Simulation summary

1. zirconium niobium carbide ZrNbC₂ (R-3m), neutral carbon-site vacancy, supercell size: 28 atoms, reference: pure elements: PET-MAD-S 1.6 (machine-learned potential) formation energy 0.84 eV
2. ferroelectric NaNO₂, neutral nitrogen-site vacancy, supercell of 32 atoms: r2SCAN net magnetic moment of the simulation cell (spin only) 1 μ_B, maximum spin magnetic moment on a single atom 0.439 μ_B
3. lautite (CuAsS) (Pnma), (010) slab, thickness t = 3.8 Å: RPBE surface energy σ 0.26 J/m²
4. WMoTeSe₃, 2D sheet: r2SCAN mixing enthalpy ΔH_mix with respect to WMoTe₄ and WMoSe₄ in the same 2D structure -22.20 meV atom⁻¹
5. Ge₃Si₃N₈ (C2), neutral nitrogen-site vacancy (site 4 of 4), supercell size: 28 atoms, reference: pure elements: PET-OMat-S (machine-learned potential) formation energy 2.86 eV
6. (001)-oriented rock salt LuS surface (Fm-3m), thickness t = 21.2 Å: PBEsol (remark: doubtful: the k-mesh, or the interpolation on it, may be too coarse) average DOS within approximately ±0.2 eV of the Fermi level 0.377 states/eV per atom
7. SnSi₃O₈ (Cmmm), neutral silicon-site vacancy (site 2 of 2), supercell size: 24 atoms, reference: pure elements: PBEsol+D3(BJ) (remark: doubtful) formation energy 13.53 eV
8. iridium cobalt silicide IrCo₃Si₄ (R3): PBEsol isotropic shear modulus μ (Hill approximation) 106.7 GPa, Young's modulus (Voigt–Reuss–Hill average) 279.8 GPa, second-order elastic constant C11 382.1 GPa, second-order elastic constant C12 174.5 GPa, second-order elastic constant C13 172.4 GPa
9. Pt-Au compound Pt₇Au (Fm-3m): r2SCAN average DOS within approximately ±0.4 eV of the Fermi level 1.246 states/eV per atom
10. (001)-oriented C49-TiSi₂ surface, thickness t = 7.1 Å: PBEsol average DOS within approximately ±0.2 eV of the Fermi level 0.455 states/eV per atom
11. In3PAsSb (Imm2), (010) surface, 8.7 Å film: PW91 ionisation energy 4.71 eV
12. Pb₅SSe₂Te₂ (R3m): r2SCAN V/N 30.9 Å³/atom
13. Ag-Cu-Al compound AgCu₄Al₅ (Cm), (010) slab, thickness t = 6.1 Å: r2SCAN average DOS within approximately ±0.2 eV of the Fermi level 0.293 states/eV per atom
14. BiSbTe3, sheet: HSEsol electron affinity 4.50 eV
15. cadmium tin oxide CdSnO₃ (R32), neutral tin-site vacancy, supercell of 30 atoms: PBEsol avg. 1NN radial relaxation around the defect (+ outward, − inward) 0.209 Å, max. displacement of host atoms 0.268 Å
16. Ta-Ru-Al compound TaRu₂Al (P4/mmm), silver incorporated on the ruthenium sublattice, site fraction 1/16: LDA (remark: doubtful: the average over energy may be far from the value at the Fermi level itself, and can even change the other way) average DOS within approximately ±0.4 eV of the Fermi level 0.333 states/eV per atom
17. antifluorite Be₂B, neutral nitrogen interstitial, supercell of 48 atoms: PBE max. displacement of host atoms 2.095 Å
18. LaSi2NbO8 (I-4m2), (100) surface, 3.4 Å film: r2SCAN electron affinity 5.35 eV
19. In₂NSb (R3m): PBEsol ΔH_f 0.28 eV per atom
20. vanadium molybdenum hydride VMoH (Cm): SevenNet-0 (machine-learned potential) isotropic shear modulus μ (Hill approximation) 29.42 GPa, Young's modulus (Voigt–Reuss–Hill average) 84.82 GPa, polycrystalline Poisson's ratio ν (Hill average) 0.442, aggregate compressional wave velocity V_P 5.978 km/s, polycrystalline transverse sound velocity 1.933 km/s, θ_D^el 300.2 K
21. HfMoO5 (Pmn21): PBEsol (remark: doubtful) hole eff. mass (directional harmonic avg.) 3.673 m_0
22. (100)-oriented IrCoGeSi surface (P2₁), thickness t = 4.6 Å: r2SCAN (remark: doubtful) workfunction 4.68 eV
23. SiO2 (I-4m2), neutral O vacancy (site 1 of 3), 30-atom cell: PBE0@PBE theoretical maximum gap around the Fermi energy 7.087 eV, theoretical HOMO-LUMO gap 7.087 eV [expt.: undoped SiO2 (phase not stated): band gap = 8.95 eV]
24. bismuth telluride Bi₂Te₃ (R-3m), 2D sheet, 3 monolayers: LDA theoretical band-gap energy 0.39 eV [expt.: Bi2Te3 (rhombohedral tetradymite, R-3m): band gap = 0.14 eV (film, 10 layers, 300 K, ARPES)]